Calculated properties

PBE predicts that Ni9Al3C [P4/mmm] has a largest spin moment on one atom of 0.000 μB.

CHGNet 0.3.0 (machine-learned potential) gives HfTiNb2C2N2 [P3m1] (+2% axial strain in the [11-20] direction) an energy relative to the unstrained cell of 2.607 meV/atom and a uniaxial stress, positive in tension of 3.743 GPa.

PBEsol predicts that TiZrCu [I4mm] has a volume of 16.7 Å³/atom.

r2SCAN gives AuIn [P4/mmm] a lowest optical phonon at the zone centre (negative if imaginary) of 48.82 cm⁻¹.

HSE06@PBE gives AsNbO4 [Pnna] a calculated band gap of 4.12 eV.

PBE gives GaAl2N3 [Immm] (biaxially strained by +1% in the (001) plane) a static dielectric constant of 31.6.

r2SCAN+D3(BJ) gives orthorhombic argentic fluoride a calculated band gap of 0.00 eV. In experiments on it, the band gap is 2.2 eV (alpha-AgF2, ceramic, spectroscopic ellipsometry).

WC gives a sheet of MoWTe3S a calculated band gap of 1.02 eV.

PBE predicts that HfMoN2 [P-6m2] has a volume of 11.0 Å³/atom.

r2SCAN gives Sr6N2BiP [Fm-3m] a volume of 27.3 Å³/atom.

AM05 gives La6ZnInC2 [P4/mmm] a volume of 27.5 Å³/atom.

r2SCAN predicts that MnFeCo2Ni4 [Pmm2] (+2% axial strain in the [100] direction) has a density of states within about 0.2 eV of the Fermi level of 0.696 states/eV per atom, a spin polarisation near the Fermi level of -58.95 % and a largest spin moment on one atom of 3.491 μB.

HSE06 gives HfSnSi2O8 [I-4m2] a calculated smallest direct gap of 4.383 eV.

HSE06@PBE predicts that CaMg2Bi2 [P-3m1] (-0.5% biaxial strain in the (0001) plane) has a calculated smallest direct gap of 1.250 eV.

PBE predicts that B2 IrAl has a formation energy of -0.90 eV/atom. In the lab, IrAl (Pm-3m) shows a formation enthalpy of -185.5 kJ/mol (powder, direct synthesis calorimetry).

BLYP gives YGaN2 [P4/mmm] (remark: doubtful) a density of states within about 0.2 eV of the Fermi level of 0.154 states/eV per atom.

PBEsol0 gives wurtzite CdSe [P63mc] (+2% uniaxial strain along [0001], other dimensions held) a calculated band gap of 1.83 eV. Measurements on unstrained CdSe (P63mc) find a band gap of 1.7 eV (300 K).

HSE06 predicts that HfPtS4 [P2/m] (+2.4% biaxial strain in the (100) plane) has a calculated smallest direct gap of 1.838 eV.

PBE gives Ba2Ru2N3F3 [Fmm2] (+0.8% axial strain in the [100] direction) a density of states within about 0.2 eV of the Fermi level of 0.186 states/eV per atom, an energy relative to the unstrained cell of 0.211 meV/atom and a uniaxial stress, positive in tension of 0.417 GPa.

LDA gives germanium(II) sulfide [R3m] (-3% biaxial strain in (0001), no Poisson relaxation) (remark: without LO-TO splitting) a highest zone-center phonon frequency of 111 cm-1.

vdW-DF-cx gives delafossite AgInO2 [R-3m] (remark: without LO-TO splitting) a highest zone-center phonon frequency of 594 cm-1. In experiments on it, the highest zone-centre phonon is 614 cm⁻¹ (3-layer polytype, powder, Raman).

PBE predicts that a sheet of TiSeTe (remark: doubtful) has a work function of 4.82 eV.

LDA predicts that Cd2ZnS3 [I-4m2] has a mean electron effective mass of 0.14 m_e.

PBE gives strontium titanium trioxide [R3m] (lattice parameters set to BaTiO3 values) a lowest optical phonon at the zone centre (negative if imaginary) of 88.47 cm⁻¹, a mean electronic relative permittivity of 5.148, a long-wavelength refractive index (mean over directions) of 2.269 and a birefringence (extraordinary less ordinary index) of -0.174. When unstrained SrTiO3 (Pm-3m) is measured, the electronic permittivity is 5.8 (powder, infrared reflectivity fit) and the refractive index is 2.49 (average index). When unstrained SrTiO3 (phase not stated) is measured, the size of the birefringence is 0.001 (single crystal, 99% 18O-substituted, ferroelectric, approximate low-temperature maximum, zero field, rotating analyzer).